Calculated properties

| formula | space group | system | theory | result | experimental value |
|---|---|---|---|---|---|
| FeAl | Pm-3m | -0.8% biaxial strain in the (001) plane | revPBE | electronic density of states near the Fermi level (within about 0.2 eV) 1.134 states/eV per atom; ⟨vF⟩ 2.978 10⁵ m/s; degree of spin polarisation around EF -77.36 %; highest spin moment of any atom 0.754 μ_B; E(ε) − E(0) 1.249 meV/atom; ⟨σ∥⟩ (tension positive) -1.907 GPa | unstrained FeAl (Pm-3m): ordered moment = 0 μB (for Fe) |
| ordered InSbS1.5Te1.5 | Cm | - | PBEsol | ρ_calc 5.769 g/cc; average nearest-neighbor distance 2.677 Å; a-axis length 19.04 Å; length of lattice vector b 4.111 Å; c-axis length 7.023 Å; conventional unit cell angle β 94.46 ° | - |